Calculated properties

crystal & space group & case & experimental value & method & calculated minimum vertical band gap [eV] \\
\hline
ZnS & P3m1 & - & ZnS (zincblende, F-43m): band gap 3.66 eV (300 K) & PBE0@PBE & 4.080 \\
Cu$_2$InGaTe$_4$ & I-4, no. 82 & uniaxial [001] strain of +3% & Cu2InGaTe4 (alloy, I-42d): band gap 1.27 eV (film, optical absorption) & PBE0 & 1.639 \\
BaGa$_2$HfO$_6$ & I-42m, no. 121 & - & - & PBE0@PBE & 5.068 \\
Hf$_2$Zr$_3$O$_{10}$ & R-3m, no. 166 & uniaxial [0001] strain of -3% & - & LAK & 4.320 \\